When Tb2NiAs2 (#194) is calculated with DFT-PBE, the mean atomic volume is 21.0 Å³/atom.
When Hf3ZrO8 (#25) (+3% (010) biaxial strain) is calculated with HSE06@PBE, the calculated band gap is 6.34 eV.
We ran DFT-PBE on KLaHf2O6 (#121) (+3% axial strain in the [001] direction) and found that its mean atomic volume is 14.0 Å³/atom.
We ran DFT-PBE on TaNb2C3 (C2/c) and found that its calculated band gap is 0.00 eV.
We ran GW (G0W0@PBE) on α-LiMgP and found that its calculated band gap is 2.33 eV. Experimentally, it has a band gap of 2.3 eV (cubic MgAgAs type (C1b, half-Heusler), powder, 300 K, UV-Vis diffuse reflectance).
We ran PET-OMAD-S (machine-learned potential) on ScAlO3 (#155) and found that its mean atomic volume is 10.0 Å³/atom. In the lab, ScAlO3 (Pnma) shows a volume of 9.30 Å³/atom (diffraction).
When Sr2VReO6 (#225) is calculated with DFT-PBEsol, the a-axis lattice constant is 7.748 angstrom, the ρ is 7.260 g/cm3 and the mean NN distance is 2.086 angstrom.
We ran DFT-PBE on ZrHfO4 (#115) (+1% (001) biaxial strain) and found that its mean atomic volume is 11.6 Å³/atom.